Computed values

Formula; Space group; Method; Remark; Atomic volume [A^3/atom]; experimental value
half-Heusler MgCuBi; F-43m; PET-MAD-S 1.6 (machine-learned potential); -; 21.4; -
B1 MgSe; -; PBE; -; 20.9; -
orthorhombic MoReS2Te2; Imm2; PET-OMAD-S (machine-learned potential); -; 21.4; -
monoclinic BaPSe3; P21/c; MACE-MPA-0 (machine-learned potential); -; 30.6; volume = 28.68 Å³/atom (diffraction)
trigonal InGaAl2N4; P3m1; PBE; -; 12.2; -
tetragonal Ba4HfZrSn2O12; I4/mmm; SevenNet-0 (machine-learned potential); -; 14.9; -
orthorhombic In2NAs; Pmc21; PBEsol; -; 21.0; -
monoclinic SnPbSi4Ge6; Cm; GFN1-xTB (tight binding); -; 25.0; -
orthorhombic HfGeO4; Fmmm; MACE-MPA-0 (machine-learned potential); -; 26.5; HfGeO4 (I41/a): volume = 10.34 Å³/atom (diffraction)
beta-CuCl; -; MACE-MPA-0+D3(BJ) (machine-learned potential); -; 18.8; volume = 21.25 Å³/atom (diffraction)
BaPbO3; Imma; r2SCAN; -; 15.9; volume = 15.44 Å³/atom (diffraction)
rhombohedral Pt2Bi3Sb; R-3; PET-OMat-S (machine-learned potential); -; 25.8; -
rhombohedral MgAl; R-3m; PBE; -; 19.5; -
trigonal Ta2N; P-3m1; PET-OMat-S (machine-learned potential); -; 13.5; -
cubic Sn4SeS3; Pm-3m; LDA; -; 23.7; -
spinel MgCo2O4; -; PET-OMat-S (machine-learned potential); -; 9.7; -
monoclinic Cs3RbO4; C2; RPBE; -; 28.7; -
BiSbSe3; R3m; rev-vdW-DF2; -; 28.0; -
TiMo; P21/m; PET-MAD-S 1.6 (machine-learned potential); -; 16.1; -
CoNi; R-3m; PBEsol; -; 10.3; -
trigonal S; P3121; MACE-MPA-0+D3(BJ) (machine-learned potential); doubtful: it relaxed to a cell whose proportions differ from the given one's by over 8%; 27.0; S (Fddd): volume = 25.76 Å³/atom (298 K, diffraction)
monoclinic Ga5N2PSb2; Cm; SevenNet-l3i5 (machine-learned potential); -; 19.3; -
orthorhombic Ni2CuSn; Cmcm; MACE-MPA-0 (machine-learned potential); -; 13.3; Ni2CuSn (Fm-3m): volume = 13.05 Å³/atom (diffraction)
monoclinic In6As5Sb; Cm; PET-OMAD-S (machine-learned potential); -; 29.3; -